Calculated properties

Formula  Space group  Case  Theory  Remark  Largest local spin magnetic moment μ$_{spin}$ [Bohr magnetons]  measured
Mn5 O8  No. 166  -  HSE06  -  4.431  Mn5 O8 (C2/m): ordered moment 3.8 μB (for Mn, give or take 0.2, the largest of three sites, at 9 K, by neutron diffraction, on a powder)
Co2 Ni3 Pt2  No. 12  -  HSE06  -  2.233  -
NaSr2RuO6  P21/c  -  PBEsol  -  0.511  -
FeC$_{6}$N$_{6}$H$_{8}$O$_{2}$  No. 12  -  vdW-DF2  -  3.613  -
Cu3V2O8  P-1  -  PBEsol+U  -  0.687  -
K2MnGeF6  R-3  (10-10) surface, 3.5 Å film  PBEsol  -  3.922  -
MnRuSe2  P-4m2  sheet, 2 layers  HSE06+D3(BJ)  doubtful  3.836  -
CsHgFCl2  P21/m  O substituting for F, 1 in 6  r2SCAN  doubtful: two programs disagree under PBEsol  0.845  -
Na1 O6 Ru2 Sr1  No. 26  neutral Na vacancy (V$_\text{Na}$), 40-atom supercell  PBEsol  -  0.677  -
(11$\bar{2}$0) Mn1 O6 Pb1 Te1 surface  No. 149  thickness t = 7.7 Å  r2SCAN+rVV10  not the ground state  2.591  -
Sr2MnGe2OS6  P-421m  -  rMS-RPBEl  not the ground state  4.359  -
(001) PbFCl-type NdSF surface  -  thickness t = 6.8 Å  MS0  -  2.599  -
CuGeO3  C2/m  sheet, 1 layer  r2SCAN  not the ground state  0.694  -
(100) Mg4 Mn1 S1 Te4 surface  No. 82  thickness t = 4.9 Å  HISS  -  4.629  -
Ba3 Nb2 O9 Sr1  No. 164  substitutional Re on the Nb site (Re$_\text{Nb}$), 25% Re substitution  DD-RSH-CAM  doubtful: differences from other cells or methods may come from unequal k-meshes, smearings or other settings  1.084  -
Ga1 In4 N5  No. 160  neutral N vacancy (V$_\text{N}$) (site 1 of 5), 30-atom supercell  HSE06  doubtful  0.052  -